{"compound": "Hf2Zr2S3Se5", "space_group": "P3m1", "system": "+3% biaxial strain in the (0001) plane, other dimensions held", "method": "PBE+D3(BJ)", "theoretical energy gap [eV]": 0.53}
{"compound": "W2MoO9", "space_group": "Cmmm", "system": "-4.5% biaxial strain in the (010) plane", "method": "PBEsol", "theoretical energy gap [eV]": 0.29}
{"compound": "tetragonal SrCo2ZrO6", "space_group": "P4/mmm", "method": "PBE", "theoretical energy gap [eV]": 0.00}
{"compound": "tetragonal GaGeSbSe4", "space_group": "I-4m2", "method": "PW91", "theoretical energy gap [eV]": 0.00}
{"compound": "cubic perovskite PbSnO3", "method": "LAK", "theoretical energy gap [eV]": 2.21, "experimental value": "PbSnO3 (Fd-3m): band gap 2.8 eV (powder, UV-vis diffuse reflectance)"}
{"compound": "hexagonal AuCo4In3", "space_group": "P-6m2", "method": "r2SCAN", "theoretical energy gap [eV]": 0.00}
{"compound": "hexagonal CrNiAs", "space_group": "P-62m", "system": "-1.2% biaxial strain in the (0001) plane", "method": "PBEsol", "theoretical energy gap [eV]": 0.00}
{"compound": "orthorhombic Hg4Se3Te", "space_group": "Pmm2", "method": "r2SCAN", "theoretical energy gap [eV]": 0.00}
{"compound": "monoclinic CoPt2NiGe4", "space_group": "Pm", "system": "-0.8% uniaxial strain along [100]", "method": "r2SCAN", "theoretical energy gap [eV]": 0.00}
{"compound": "trigonal Al3As2Sb", "space_group": "P3m1", "system": "+1.5% uniaxial strain along [1-100]", "method": "PBE0@PBE", "theoretical energy gap [eV]": 1.57}
{"compound": "tetragonal Co3Pt2Cu3", "space_group": "P-4m2", "system": "+2.25% uniaxial strain along [001]", "method": "PBEsol", "theoretical energy gap [eV]": 0.00}
{"compound": "monoclinic Y3InGa3AlN8", "space_group": "Pm", "system": "+3% uniaxial strain along [001]", "method": "PBEsol", "theoretical energy gap [eV]": 1.05}
{"compound": "orthorhombic Ge2TeSe", "space_group": "Pmc21", "system": "-1.2% uniaxial strain along [100]", "method": "B3PW91", "theoretical energy gap [eV]": 1.16}
{"compound": "monoclinic Na8Ti3SnO12", "space_group": "C2", "system": "at 8 GPa", "method": "HSE03", "theoretical energy gap [eV]": 4.65}
{"compound": "hexagonal Li3As", "space_group": "P63/mmc", "system": "on the lattice of Li3Sb", "method": "HSE06@PBE", "theoretical energy gap [eV]": 1.47}
{"compound": "trigonal Zn2SeTe", "space_group": "P3m1", "method": "HSE06", "theoretical energy gap [eV]": 1.38, "experimental value": "ZnSe0.5Te0.5 (alloy, F-43m): band gap 2.3 eV"}